Simulation summary

- BiTeI (bismuth telluroiodide) [P3m1, no. 156]: HSE06+D3 formation energy -0.37 eV/atom; vs experimental value: formation enthalpy -82.58 kJ/mol (298 K, EMF data of Aliev and Babanly 2008)
- Al(OH)2Br·2H2O [C2/c, no. 15]: r²SCAN+rVV10 volume 10.7 Å³/atom; vs experimental value: volume 10.96 Å³/atom (296 K, diffraction)
- HfGaLaBaO6 [I-4, no. 82]: r²SCAN calculated least direct gap 4.57 eV
- Mn4SbTe3 [P6_3/mmc, no. 194]: r²SCAN largest atomic moment 4.27 μB, magnetisation 0.00 T, size of the spin polarisation at Fermi level 0.0 %, lead of parallel spins over the best other order -74 meV per magnetic atom
- Sn2InCsSe6 [P1, no. 1]: HSE calculated least direct gap 2.27 eV
- ReTiF8 [Cmmm, no. 65]: HSE calculated least direct gap 2.07 eV, density 4.84 g/cm³
- RbMnCl3 [P63/mmc]: r²SCAN+U formation energy -1.92 eV/atom; vs experimental value: RbMnCl3 (hexagonal, hexagonal BaTiO3 type, P63/mmc): formation enthalpy -224.7 kcal/mol, or -1.949 eV/atom (298 K, solution calorimetry)
- Al3Bi2Na2F17 [P-1, no. 2], nonmagnetic calculation: r²SCAN+rVV10 shear modulus 39.9 GPa, Young's modulus 97.2 GPa